First-principles data

Task: estimate the SevenNet-l3i5 (machine-learned potential) result for CaAgAs (P-62m).
Answer: volume 22 Å³ per atom
In experiments on CaAgAs (P-62m), the volume is 21.32 Å³/atom (diffraction).

Q: What does GGA-PBEsol give for BaRhIrSn2 (I-4m2) ((100) plane strained biaxially by -1.2%)?
A: The volume is 23 Å³ per atom.

Task: estimate the HSE06+D3 result for R-13 (Cmc2_1) (remark: doubtful: two programs disagree under rVV10).
Answer: volume 17 Å³ per atom

Task: estimate the PET-OMat-S (machine-learned potential) result for Ca2Hf2S3O3 (Fmm2).
Answer: volume 18 Å³ per atom

Task: estimate the rigid-ion Morse (force field) result for scandium pyrogermanate (C2/m) (under 9 GPa).
Answer: volume 12 Å³ per atom

Q: What does MACE-MPA-0 (machine-learned potential) give for CuGaSnSe4 (I-4)?
A: The volume is 26 Å³ per atom.

Task: estimate the DFT-LDA result for Ti3Sn (Pm-3m) ((001) plane strained biaxially by -1.6%).
Answer: volume 17 Å³ per atom

Task: estimate the r²SCAN result for PtPd3Te2Se6 (P1).
Answer: volume 22 Å³ per atom

Q: What does r2SCAN+rVV10 give for PdAlF6 (C2/m)?
A: The volume is 12 Å³ per atom.

Q: What does PET-OMat-S (machine-learned potential) give for MgZrCoIn (P4/nmm)?
A: The volume is 19 Å³ per atom.

Task: estimate the GGA-PBEsol result for CoPtPdNi5 (P4/mmm).
Answer: volume 12 Å³ per atom

Q: What does MACE-MPA-0 (machine-learned potential) give for HfZrB (P2/m) (-1.6% biaxial strain in the (001) plane)?
A: The volume is 16 Å³ per atom.